First-principles data

Compound; Space group; System; Method; Volume per atom [Å3/atom]; observed
CdHg2S5SeZn3; Cm; (001) biaxial strain, ε = +3.6%; r2SCAN; 24; -
Cu4NbPt; F-43m; (110) biaxial strain, ε = -1.6%; HSE06; 13; -
ZrTe; P-6m2; +1.6% biaxial strain in the (10-10) plane; mBEEF; 24; unstrained ZrTe (P-6m2): volume 23.68 Å³/atom (diffraction)
As2Cu2Ti; P-3m1; -; SG4; 16; -
AgCa2Cl6Li; R3; -; PBEsol+D3(BJ); 23; -
ILi; P-3m1; -; r²SCAN+D3(BJ); 32; ILi (Fm-3m): volume 27.00 Å³/atom (diffraction)
AlB2GaP4; Amm2; -; HSE06; 16; -
AlMg3Sc4; P4/mmm; -; MACE-MPA-0 (machine-learned potential); 22; -